Ca3Ag2Al7 (R-3m) was studied in DFT-r2SCAN, where its DOS near EF (about ±0.4 eV) equals 0.359 states/eV per atom.
Within WC, a neutral Ge-site vacancy (site 2 of 2) in La8Ge5Te (I-4) (28-site supercell) is found to have a DOS near EF (about ±0.4 eV) of 0.884 states/eV per atom.
W substituting for Mo (next to 2 Mo and 6 V) in V3Mo4 (R-3) (1 in 16) was studied in DFT-r2SCAN, where its DOS near EF (about ±0.4 eV) equals 0.722 states/eV per atom.
Heusler Co2FeSi was studied in MVS, where its DOS near EF (about ±0.4 eV) equals 0.347 states/eV per atom, its spin polarization near EF equals -17.57 % and its largest local spin magnetic moment μ_spin equals 3.092 Bohr magnetons. When it is measured, the ordered moment is 2.6 μB (L2_1 full Heusler, for Fe, 300 K, XMCD at L2).
Ca4Ag2AuBi (R-3m) was studied in DFT-HSE06, where its DOS near EF (about ±0.4 eV) equals 0.414 states/eV per atom, its Hill-averaged shear modulus GH equals 18.09 GPa, its aggregate Young's modulus Y (VRH) equals 46.75 GPa, its c11 equals 69.84 GPa, its c12 equals 28.80 GPa and its c13 equals 24.70 GPa.
Zn at the Ag position (next to 6 Ag and 6 Al) in NiAg2Al5 (R3m) (1/8 substitution) was studied in HISS, where its DOS near EF (about ±0.4 eV) equals 0.291 states/eV per atom.
HfZr5C3O2 (Cm) was studied in DFT-PBEsol, where its DOS near EF (about ±0.4 eV) equals 0.287 states/eV per atom, its Hill-averaged shear modulus GH equals 119.8 GPa, its aggregate Young's modulus Y (VRH) equals 299.5 GPa, its ΔH_mix relative to Zr6C3O2 (C2/m) and Hf6C3O2 (C2/m) equals -2.511 meV atom⁻¹, its polycrystalline Poisson's ratio ν (Hill average) equals 0.250 and its longitudinal sound velocity vl (polycrystalline) equals 6.725 km s⁻¹.
A neutral Sr-site vacancy in BaSrPdAg (F-43m) (32-site supercell) was studied in SOGGA, where its DOS near EF (about ±0.4 eV) equals 0.455 states/eV per atom.
Within BLYP, Bi substituting for Mo in MoAl5 (R-3c) (1 in 8) is found to have a DOS near EF (about ±0.4 eV) of 0.364 states/eV per atom.
Within HISS, neutral W on the Pt site (site 2 of 5) in WRhPt14 (P4/mmm) (32-site supercell) is found to have a DOS near EF (about ±0.4 eV) of 0.735 states/eV per atom.
Mo at the vanadium position in TaV2Ge6 (C222) (1/8 substitution) was studied in DFT-r2SCAN, where its DOS near EF (about ±0.4 eV) equals 0.416 states/eV per atom.
Within DFT-PBEsol, a neutral Cu-site vacancy (next to 2 Ag, 5 Al and 5 Cu) in AgCu2Al5 (Cm) (24-site supercell) is found to have a DOS near EF (about ±0.4 eV) of 0.312 states/eV per atom.
A neutral La-site vacancy (next to 5 Cl and 1 In) in La4InCl5 (C2/m) (30-site supercell) was studied in DFT-PBEsol, where its DOS near EF (about ±0.4 eV) equals 0.538 states/eV per atom.
Within mBEEF, neutral Ir on the Sc site in Sc2IrCrO8 (Cmmm) (24-site supercell) is found to have a DOS near EF (about ±0.4 eV) of 0.385 states/eV per atom, a spin polarization near EF of 39.31 %, a total magnetic moment per cell of 3.993 Bohr magnetons and a largest local spin magnetic moment μ_spin of 2.293 Bohr magnetons.
Within DFT-PBEsol, a neutral S-site vacancy (next to 3 Sn) in WSn3S4Se4 (R3m) (48-site supercell) is found to have a DOS near EF (about ±0.4 eV) of 0.288 states/eV per atom.
Li at a substitutional site in 2H-silver (doped with 2.78% lithium) was studied in DFT-PBEsol, where its DOS near EF (about ±0.4 eV) equals 0.290 states/eV per atom.
Pt3Pd2Ga (C2/m) was studied in DFT-r2SCAN, where its DOS near EF (about ±0.4 eV) equals 0.886 states/eV per atom.
A neutral La-site vacancy in La2PdAgGe2 (P-6m2) (24-site supercell) was studied in DFT-HSE06, where its DOS near EF (about ±0.4 eV) equals 0.610 states/eV per atom.
A neutral H interstitial in Ta4SiC2 (Cmcm) (42-atom cell) was studied in DFT-HSE06, where its DOS near EF (about ±0.4 eV) equals 0.301 states/eV per atom.
Within DFT-PBEsol, Zn at the Mg position in Mg2HfPd9 (P4/mmm) (1/4 substitution) is found to have a DOS near EF (about ±0.4 eV) of 0.785 states/eV per atom.
A neutral Ga-site vacancy (site 3 of 6) in Ga6NAs4Sb (Cm) (36-site supercell) was studied in r²SCAN+SOC, where its DOS near EF (about ±0.4 eV) equals 0.113 states/eV per atom.
K at the Hf position in 1T-hafnium ditelluride (P-3m1) (1/9 substitution) was studied in rVV10, where its DOS near EF (about ±0.4 eV) equals 0.392 states/eV per atom.
Co2NiPd2Si10 (Immm) was studied in revTPSS, where its DOS near EF (about ±0.4 eV) equals 0.212 states/eV per atom.
A neutral Sn-site vacancy in ZrTaSn2Se8 (P2/m) (36-site supercell) was studied in rVV10 (remark: doubtful: the cell, or its vacuum, may be too small for this result), where its DOS near EF (about ±0.4 eV) equals 0.367 states/eV per atom.
Within MS-PBEl, a neutral Br-site vacancy in a sheet of AgBrCl (36-site supercell) is found to have a DOS near EF (about ±0.4 eV) of 0.749 states/eV per atom.
Sn2AsTe (P-3m1) was studied in HSE03, where its DOS near EF (about ±0.4 eV) equals 0.413 states/eV per atom.
Within HSE03, a neutral Pt-site vacancy in YPt2Ge (P63/mmc) (32-site supercell) is found to have a DOS near EF (about ±0.4 eV) of 0.339 states/eV per atom.
RhAgP2O8 (C2/m) was studied in DFT-r2SCAN, where its DOS near EF (about ±0.4 eV) equals 0.429 states/eV per atom, its spin polarization near EF equals -21.86 % and its largest local spin magnetic moment μ_spin equals 0.439 Bohr magnetons.
A neutral S-site vacancy in Ti4InN2S (P-6m2) (32-site supercell) was studied in HSEsol, where its DOS near EF (about ±0.4 eV) equals 0.437 states/eV per atom.
A neutral Sc-site vacancy (next to 2 P, 1 S and 3 Sb) in Sc4Sb2PS (P2/m) (32-site supercell) was studied in r²SCAN+SOC, where its DOS near EF (about ±0.4 eV) equals 0.303 states/eV per atom.
Within r²SCAN-L, a neutral Si interstitial in Y2Ir4GeSi3 (P-4m2) (30-site supercell) is found to have a DOS near EF (about ±0.4 eV) of 0.392 states/eV per atom.
Within DFT-r2SCAN, NiCuTe4 (P2/m) is found to have a DOS near EF (about ±0.4 eV) of 0.531 states/eV per atom.